Simulation summary

L12 HfIr3, at 2 GPa; HISS+SOC; bulk modulus B0 330 GPa [lab value: HfIr3 (Pm-3m) at ambient pressure: bulk modulus 297.9 GPa (sound velocity)]